DFT results

| Crystal | Symmetry | System | Method | Remark | Result | observed |
|---|---|---|---|---|---|---|
| hexagonal close-packed elemental silver | - | relaxed from hcp | GFN1-xTB (tight binding) | - | shear modulus (Hill average) 25.67 GPa; Young's modulus (Hill average) 71.58 GPa; energy relative to the fcc structure 6.47 meV/atom; Poisson's ratio (Hill average) 0.394; longitudinal speed of sound in a polycrystal 3.941 km/s; transverse speed of sound in a polycrystal 1.647 km/s | Ag (Fm-3m): shear modulus 28 GPa (approximate), Young's modulus 82.7 GPa (293 K, isotropic aggregate), longitudinal speed of sound 3.6 km/s (isotropic), transverse speed of sound 1.6 km/s (isotropic); Ag (fcc, Fm-3m): Poisson's ratio 0.37 (298 K) |
| V | Im-3m | - | GGA-PBE | - | volume 13.6 Å³/atom | volume 13.85 Å³/atom (diffraction) |
| GaB2N2P | P3m1 | - | PET-OMat-S (machine-learned potential) | - | volume 9.9 Å³/atom | - |
| Al5GaP3As3 | No. 156 | - | GGA-PBEsol | - | energy of formation -0.47 eV/atom | - |
| phenacite-type germanium(IV) nitride | - | -2% uniaxial strain parallel to [0001] | HSE06@PBE | - | computed smallest direct gap 3.334 eV | - |
| titanium diselenide (TiSe2) | - | two-dimensional structure, under an in-plane biaxial strain of +2% | GFN1-xTB (tight binding) | - | energy relative to the unstrained cell 3.344 meV/atom; mean in-plane stress, positive in tension 0.773 N/m | - |
| BST50 (BaSrTi2O6) | No. 123 | - | GGA-PBEsol | - | mean electron mass 0.55 m_e | - |
| rock-salt silver(I) chloride | - | - | GGA-PBE | - | volume 22.0 Å³/atom | volume 21.33 Å³/atom (diffraction) |
| SnGeSi2O8 | No. 5 | - | GGA-PBE | - | mean electron mass 0.61 m_e | - |
| Zn3Mg5O8 | No. 160 | - | GGA-PBE | - | energy of formation -2.14 eV/atom | - |
| tungsten trisulphide (WS3) | No. 129 | - | GGA-PBE | - | volume 32.6 Å³/atom | - |
| InGaN2 | Cm | +1.5% uniaxial strain along [100] | GFN1-xTB (tight binding) | - | volume 15.0 Å³/atom | - |
| AlGa4As4Sb | No. 44 | uniaxially strained by -3.6% along [001], zero transverse strain | PET-MAD-S 1.6 (machine-learned potential) | - | energy relative to the unstrained cell 9.668 meV/atom; uniaxial stress, positive in tension -3.639 GPa | - |
| ZrTaCa2O6 | No. 123 | pressure: 2.5 GPa | LDA | - | volume 12.8 Å³/atom | - |
| Al3InO6 | No. 155 | -1% equibiaxial strain in (0001) | PET-OMAD-S+D3(BJ) (machine-learned potential) | - | volume 9.3 Å³/atom | - |
| GeSi3O8 | No. 12 | - | SCAN | - | mean electron mass 0.45 m_e | - |
| In2NSb | No. 160 | uniaxially strained by +1.5% along [11-20], zero transverse strain | GGA-PBEsol | doubtful | mean Fermi velocity 5.107 10⁵ m/s | - |
| Nb3V2N5 | Amm2 | - | GGA-PBEsol | - | energy of formation -1.33 eV/atom | - |
| Ni5B | I4/mmm | - | GGA-PBE | - | energy of formation 0.05 eV/atom | - |
| AuSbSSe | No. 38 | - | SCAN | - | density of states within about 0.2 eV of the Fermi level 0.228 states/eV per atom; mean Fermi velocity 8.863 10⁵ m/s | - |
| NbCrN | P4/nmm | - | GGA-PBE | - | volume 11.2 Å³/atom | volume 11.36 Å³/atom (diffraction) |
| Pd2BaPAs | No. 99 | - | rVV10 | - | density of states within about 0.2 eV of the Fermi level 0.362 states/eV per atom | - |
| trigonal selenium | - | -2.25% uniaxial strain parallel to [11-20] | PBEsol+D3(BJ) | doubtful: it relaxed to a cell whose proportions differ from the given one's by over 8% | volume 22.0 Å³/atom | unstrained Se (P3121): volume 26.10 Å³/atom (diffraction) |
| Hf2GeO6 | Immm | - | LDA | - | computed band gap 0.66 eV | - |
| FeMn | No. 123 | -3% equibiaxial strain in (100) | MEAM (force field) | without LO-TO splitting | top optical phonon 222 cm-1 | - |
| rhombohedral Cr2Se3 | R-3 | +1.2% biaxial strain in the (0001) plane | GGA-PBE | - | volume 20.8 Å³/atom | unstrained Cr2Se3 (R-3): volume 19.49 Å³/atom (diffraction) |
| L12 TaIr3 | Pm-3m | - | RPBE | - | volume 15.3 Å³/atom | volume 14.67 Å³/atom (diffraction) |
| Zn2CdMgO4 | No. 160 | +1.5% equibiaxial strain in (0001) | SevenNet-0 (machine-learned potential) | - | energy relative to the unstrained cell 3.448 meV/atom; mean in-plane stress, positive in tension 2.706 GPa | - |
| Cr2PAs | No. 187 | - | GGA-PBE | - | lattice constant a 3.520 Å; lattice constant c 5.563 Å; density 5.837 g/cm³; mean distance to the nearest neighbour 2.444 Å | - |
| SrCuSb | P63/mmc | -1% uniaxial strain along [0001] | revPBE | - | volume 27.3 Å³/atom | - |
| HgCuAgI4 | No. 16 | +2% equibiaxial strain in (001) | PET-MAD-S 1.6 (machine-learned potential) | - | energy relative to the unstrained cell 1.920 meV/atom; mean in-plane stress, positive in tension 0.422 GPa | - |
| MnP-type chromium monophosphide | No. 62 | - | r²SCAN | - | density of states within about 0.2 eV of the Fermi level 0.736 states/eV per atom | - |